First-principles data

Within PBE+U, B6 Gd1 Ni12 [R-3m] is found to have a maximum spin magnetic moment on a single atom of 6.890 μB.
Within HSEsol, alpha-MnS (at 12 GPa) (remark: not the ground state) is found to have a maximum spin magnetic moment on a single atom of 4.351 μB. Experimentally, MnS (Fm-3m) at ambient pressure has an ordered moment of 4.54 μB (powder, for Mn, 4.2 K, neutron diffraction).